Calculated properties

We ran ωB97M-V/SMD//B3LYP-D4 with no outer waters and a literature proton hydration energy on the single-electron reduction of the [MoOF(OH)3(H2O)]⁻ anion to the [MoF(OH)5]²⁻ dianion in aqueous solution (remark: this method missed its lab check; the method's mean absolute error on like measurements is 0.49 V) and found that its E°_red (vs. SHE) is -1.13 V.
When a zirconium atom occupying a gallium lattice site neighboring a vacant oxygen site in beta-Ga2O3 (on the Ga site with 6 O neighbours at a mean 2.00 Å and the O site with 4 Ga neighbours at a mean 2.01 Å, net spin 1 μB at charge +2 and 0 μB at charge +1, in a metastable form at charge +2 and +1) is calculated with DD-r²SCAN (remark: one charge is never the lowest (negative U); the pair isn't bound at some charges; such values missed their lab check), the E_em for electron capture at q = +2 (vertical, if radiative) is 1.14 eV and the vertical optical ionization energy, electron to the conduction band, initial charge state +1 is 3.72 eV.
We ran GGA-PBEsol on Au at the Σ17(410)[001] STGB in fcc Cu (one solute atom per 0.79 nm²) (remark: only its sign in r2SCAN was checked against measurements) and found that its ΔW_sep per solute atom (Rice-Wang), as-cleaved solute site, negative for embrittlement is 0.21 eV.
We ran LAK on r²SCAN geometries on an O atom (bonded to 3 In and 1 Ga; 3.62 Å from the defect) at an O vacancy (charge 0; the missing O was bonded to 2 In and 2 Ga; nearest metals Ga at 1.3 Å, In at 1.9 Å, In at 2.2 Å, Ga at 2.6 Å and Ga at 3.6 Å) in amorphous In-Ga oxide (In:Ga = 1:1) (remark: such values missed their lab check; a learned potential made the glass) and found that its oxygen-17 quadrupolar coupling C_Q is -3.87 MHz.
We ran r²SCAN with HSE06 band edges on interstitial Ru in PbZrO3 (space group Pbam) (remark: a lower state may be missing; a further charge may be stable) and found that its highest stable charge state is 5 e.
We ran RPBE-D3//r²SCAN+rVV10 on XeF2 at the mono-Cl-terminated Si(111) surface, one Cl per topmost Si (coverage 0.87 per nm², intact) (remark: not checked against measurements; at best metastable, as a reacted form is lower in r2SCAN+rVV10) and found that its E_ad (negative values indicate attraction to the surface) is -0.16 eV.
We ran RPBE on r²SCAN geometries on the recoil ejection of Ga from the surface of bare GaSb(110) (kick along the outward normal to the Ga atom, which has 3 Ga-Sb bonds to the surface and lies 0.77 Å below the highest atom, 1.58 nm² cell at 0 K) (remark: not checked against measurements) and found that its ΔE for removal of neutral Ga to infinity (all atoms frozen) is 4.07 eV.
We ran ωB97M-V//ωB97X-D3(BJ) on the gas-phase oxidative addition MoCp2 + GeH4 → MoH(GeH3)Cp2 (remark: this method missed its lab check on transition metals' reaction enthalpies) and found that its reaction enthalpy ΔH_r (298 K) is -140.1 kJ/mol, its Gibbs free energy change for the reaction at 100 °C and 1 bar is -77.1 kJ/mol, its Gibbs free energy change for the reaction at 200 °C and 1 bar is -60.6 kJ/mol, its Gibbs free energy change for the reaction at 300 °C and 1 bar is -44.4 kJ/mol and its Gibbs free energy change for the reaction at 400 °C and 1 bar is -28.5 kJ/mol.
When the recoil ejection of SiCl from the surface of Si0.5Ge0.5(100)-(2×1), with one H on each dimer atom, then modified (H replaced by Cl: 1.6 per nm²) (kick along the outward normal to the group SiCl as a whole, which has 3 Si-Ge bonds to the surface and whose Si lies 1.94 Å below the highest atom, 1.22 nm² cell at 0 K) is calculated with r²SCAN molecular dynamics (remark: not checked against measurements), the estimated residual outward kinetic energy of SiCl after escape, for a recoil energy of 8.05 eV is 0.20 eV and the estimated residual outward kinetic energy of SiCl after escape, for a recoil energy of 8.493 eV is 0.89 eV.
When an O atom (bonded to 3 Hf at 2.03 to 2.27 Å and 1 La at 2.28 Å; bonded to the added La; 3.4 Å into the amorphous HfO2 from the electrode's outer plane) at La on Hf's site (2.7 Å into the amorphous HfO2 from the electrode's outer plane) in a stack of a-HfO2 between two Ti3AlC(001) contacts is calculated with LAK ΔSCF on r²SCAN geometries (remark: atoms' shifts narrowly missed their lab check; one small model of the interface; the stack's own moments are left out; the oxide's binding energies are probably too high), the O 1s XPS peak position in binding energy (E_F = 0, calibrated to one measured peak) is 531.09 eV.
When an O atom (bonded to 2 In and 1 Ga; to 3 In and 1 Ga without the defect; 3.73 Å from the defect) at interstitial H (charge -1; as a hydroxyl; nearest metals Zn at 2.5 Å, In at 2.5 Å, Zn at 2.5 Å, In at 2.6 Å and Zn at 2.6 Å) in amorphous InGaZnO4 (cooled at 3 K/ps) is calculated with r²SCAN (remark: not checked against measurements; a learned potential made the glass; it may ionize in a larger cell; metals trap two of the electrons, and in HSE06 such forms are almost never as stable as charge +1; includes a lasting rearrangement of the glass; without the cell's charged background, about 0.2 eV higher per unit of positive charge; with the core hole its sign may differ), the initial-state O 1s core-level shift (CLS) from the mean O binding energy in the defect-free film is -0.61 eV and the initial-state chemical shift of the O 1s XPS binding energy from the same atom's defect-free value is -0.67 eV.
We ran r²SCAN on a Ga atom (with a share of the trapped electrons; neighbours O at 1.83, 1.91 and 1.97 Å; nearest metal Zn at 2.34 Å; 4.07 Å from the defect) at interstitial H (charge -1; as a hydroxyl; nearest metals Zn at 2.2 Å, Zn at 2.3 Å, Zn at 2.4 Å, Zn at 2.5 Å and Zn at 2.8 Å) in amorphous Ga-Zn oxide (Ga:Zn = 1:1) (remark: such values missed their lab check; a learned potential made the glass; metals trap two of the electrons; includes a lasting rearrangement of the glass; the sign means little, as η is near 1) and found that its ⁷¹Ga quadrupole coupling constant (C_Q) is -30.0 MHz and its quadrupolar asymmetry parameter η_Q is 0.97.
We ran RPBE on r²SCAN+rVV10 geometries on a tetragonal P4mm PbTiO3(001) slab between two Ru-terminated RuAl(001) contacts held at the same potential (16 cation planes thick, ending in TiO2 below and PbO above, CsCl-type RuAl strained to fit the film, abrupt single-domain model, polarized away from the top interface) (remark: not checked against measurements; the electrode is strained by up to 8.0%; carriers spilled into the film in r2SCAN+rVV10, so barriers and fields reflect a pinned band edge, not the interface) and found that its electric field in the film perpendicular to the interfaces (positive in the polarisation direction) is -1.7 MV/cm.
We ran r²SCAN+rVV10//rev-vdW-DF2 on the reaction Ru(CH3)Cp(CO)2* → RuCp(CO)2* + CH3* on Ru(0001) precovered with 7.5 NH per nm² (1.59 nm² cell) (remark: the same calculation in rev-vdW-DF2 missed its lab check on clean surfaces' barriers; the layer has a lower arrangement that the search missed) and found that its activation energy (E_a) relative to the adsorbed reactant state is 1.07 eV, its energy of the activated complex relative to the reactant in the gas phase is -1.71 eV and its ΔE_a,app (covered − clean), with gas-phase reference states is 1.20 eV.
When MoSi2 (space group I4/mmm) is calculated with PBEsol on rescaled r²SCAN geometries, the ΔH_f is -0.60 eV per atom. As measured, it has a formation enthalpy of -137.1 kJ/mol (298 K, combustion calorimetry).
When gaseous LaCl2(NEt2)⁻ (doublet, anion of: dichloro(diethylamido)lanthanum) is calculated with ωB97X-D3(BJ), the energy of zero-point vibrations is 3.790 eV.
We ran transition-state theory with Eckart tunneling on PW6B95-D3(BJ)//ωB97X-D3(BJ) on the gas-phase ligand exchange Ni(EtCp)2 + Al(CH3)3 → Ni(EtCp)(CH3) + Al(EtCp)(CH3)2 (remark: not checked against measurements) and found that its log₁₀[k_∞(100 °C)/(cm³ molec⁻¹ s⁻¹)] is -23.1, its log₁₀[k_∞(200 °C)/(cm³ molec⁻¹ s⁻¹)] is -20.0, its log₁₀[k_∞(300 °C)/(cm³ molec⁻¹ s⁻¹)] is -18.4 and its log₁₀[k_∞(400 °C)/(cm³ molec⁻¹ s⁻¹)] is -17.9.
We ran HSE06-D3(BJ)//r²SCAN+rVV10 on the reaction N-H* + SiH3(NsBu2) → N-SiH3* + HNsBu2 (first ligand exchange; NsBu2 = di-sec-butylamido) on β-Si3N4(0001) terminated with 6.0 NH2 and 6.0 NH groups per nm² (1.50 nm² cell) (remark: not checked against measurements) and found that its adsorption energy prior to reaction (negative values indicate binding) is -0.69 eV, its ΔE_rxn (separated reactants → separated products) is -0.51 eV, its relative energy of the adsorbed product state before desorption (separated reactants = 0) is -0.76 eV and its volatile by-product desorption energy is 0.25 eV.
When polar orthorhombic (Pca21) Hf0.5Zr0.5O2 with Be on 3.12% of the cation sites and compensating vacancies on 1.56% of the O sites (clamped to the polar phase's (001) plane at +2% biaxial strain, in its own lowest orientation, one quasi-random Zr16Hf15BeO63 cell) is calculated with r²SCAN+rVV10 (remark: not checked against measurements), the calculated electronic band gap (counting any defect levels) is 4.27 eV.
We ran RPBE on one adsorbed Bi atom on the bare (110) surface of RuAl (unreacted with the surface) (remark: the same calculation in r2SCAN+rVV10 missed its lab check) and found that its adsorption energy relative to the isolated gas-phase atom (positive = exothermic) is 3.22 eV.
We ran r²SCAN on HSE06 geometries on a niobium atom occupying a gallium lattice site in wurtzite GaN (space group P63mc, hexagonal) (charge +1, spin 1/2, about C1 symmetry, nucleus: Ga with 4 N at 1.93 to 1.96 Å, 3.28 Å from the atom with the most spin, the higher in isotropic coupling's size of 2 such) and found that its e²qQ/h for ⁶⁹Ga is 10.1 MHz and its net spin within the atom's Voronoi cell is 0.012 electrons.
We ran r²SCAN+rVV10 on the band of the S-H stretch of weakly hydrogen-bonded SH2 bonded to Zn (the lower in wavenumber of 2 such; one mode per cell) at the reacting site before the step S-H* + HfCl4 → S-HfCl3* + HCl on zinc-blende ZnS(110), with one H2S for each top Zn, a third of them split into SH and H (1.2 nm² cell) (remark: not checked against measurements) and found that its I_IR per cell (E ⊥ surface) is 27 km/mol.
We ran r²SCAN+rVV10 on rev-vdW-DF2 geometries on an ordered monolayer of the thiol C6H6S (R-SH → RS* + H*, R = phenyl, H* on a surface anion) on adsorbate-free MgO(100) (4.55 molecules per nm², 2 per cell) (remark: this kind of calculation missed its lab check; such changes were mostly too negative; protons moved, so the layer isn't quite the equation's product) and found that its work function shift ΔΦ on coating (vacuum-level step, excluding band bending) is 0.50 eV.
We ran LDA on monoclinic (P21/c) Hf0.5Zr0.5O2 with Y on 12.5% of the cation sites and F on 6.25% of the anion sites (stress-free, one quasi-random Hf14Zr14Y4O60F4 cell) (remark: not checked against measurements) and found that its average ion-clamped dielectric constant ε_∞ is 4.87.
We ran r²SCAN on an O atom (bonded to 2 In, 1 Ga and 1 Zn; 2.79 Å from the defect) at an O vacancy with one H 3.8 Å away (charge -1; as H on metal; the missing O was bonded to 1 Ga and 2 Zn; the metals nearest to the vacant site are In at 1.6 Å, In at 1.8 Å, Zn at 1.9 Å, Zn at 3.5 Å and In at 3.6 Å) in amorphous In-Ga-Zn oxide (In:Ga:Zn = 5:1:3) (remark: not checked against measurements; a learned potential made the glass; it may ionize in a larger cell; metals trap two of the electrons, and in HSE06 such forms are almost never as stable as charge +1; without the cell's charged background, about 0.2 eV higher per unit of positive charge; with the core hole its sign may differ) and found that its initial-state O 1s core-level shift (CLS) from the mean O binding energy in the defect-free film is -0.01 eV and its initial-state chemical shift of the O 1s XPS binding energy from the same atom's defect-free value is 0.03 eV.
We ran rev-vdW-DF2//r²SCAN+rVV10 on the reaction F(g) → F(surface) on F/4H-SiC(11-20) at 11.2 F per nm², starting from the bare surface (1.07 nm² cell) (remark: r2SCAN+rVV10 missed its lab check on metals; a rebuilt layer, which a real surface needn't reach) and found that its mean differential reaction energy over the range from zero to this coverage is -5.55 eV.
We ran ωB97X-D3(BJ) on the silylation channel of the gas-phase InCl3 + Si2Cl6 reaction leading to In(SiCl3)Cl2 + SiCl4 and found that its Δ‡S at 298 K and 1 bar (singlet PES, referenced to separated reactants) is -183.5 J/(mol K) and its ΔE_ZPE (singlet TS minus separated reactants) is 1.4 kJ/mol.
When a free-standing 0.63 nm thick (11-20) film of Pd2Al3 (space group P-3m1) (3 atomic layers, 300 K, current along [0001]) is calculated with r²SCAN (remark: not checked against measurements), the width-normalised ballistic conductance for a chemical potential shift of -0.2 eV is 6.10 G₀/nm, the width-normalised ballistic conductance for a chemical potential shift of -0.1 eV is 6.16 G₀/nm, the width-normalised ballistic conductance for a chemical potential shift of +0.1 eV is 5.65 G₀/nm and the width-normalised ballistic conductance for a chemical potential shift of +0.2 eV is 4.75 G₀/nm.
When a surface O atom (bonded to Si, and to Ru of the adsorbate; accepting an H bond from O; 0.5 Å below the adsorbate-free surface's top heavy atom) beside the adsorbed product of the step O-Ru(C5H5)* + O3 → O-Ru(C5H5O3)* (earlier: RuCp2 binds at O-H and loses Cp as CpH) on silanol-terminated SiO2 (α-cristobalite, (101) face) with 4.9 single ≡Si–OH sites per nm² (coverage 0.61 per nm²) is calculated with PBEsol ΔSCF on r²SCAN+rVV10 geometries (remark: its lab check passed, but had no case like this; the product may have lower forms), the BE(O 1s) relative to E_vac of the surface prior to adsorption (single-line experimental calibration) is 536.32 eV and the binding energy offset of the oxygen 1s photoemission peak from the substrate's own peak is -1.63 eV.
We ran rev-vdW-DF2 on cyclo[CH2CH2CH2CH2CH2CH2]* → cyclo[CH2CH2CH2CH2CH2CH]* + H* over Si-terminated C49-TiSi2(021) in the a < c < b axis setting (remark: not checked against measurements) and found that its ΔE_rxn (species adsorbed separately) is -0.44 eV.
We ran DD-PBE0 on HSE06 geometries on an aluminum atom occupying a zirconium lattice site neighboring a silicon atom occupying a hafnium lattice site in HfZrO4 (space group Pc, monoclinic) (polar orthorhombic phase, Hf and Zr in alternate (001) planes, charge 0, spin 1/2, about C1 symmetry, nucleus: Al with 6 O at 1.91 to 2.12 Å, part of the defect, 4.34 Å from the atom with the most spin) (remark: a lower, rearranged state exists) and found that its ²⁷Al nuclear quadrupole coupling constant (NQCC) is 3.28 MHz and its net spin within the atom's Voronoi cell is 0.000 electrons.
When the reaction HfCp2* → Hf(cyclo[CCHCHCHCH])(Cp)* + H* on Si-terminated HfSi(210) (axes b < c < a) is calculated with rev-vdW-DF2, the r(C···H) of the scissile bond in the transition structure is 1.47 angstrom, the TS imaginary mode frequency with a frozen slab (absolute value) is 881 cm⁻¹, the net adsorbate charge at the transition state from Bader analysis is -0.09 e and the ΔZPE‡ (forward) is -0.15 eV.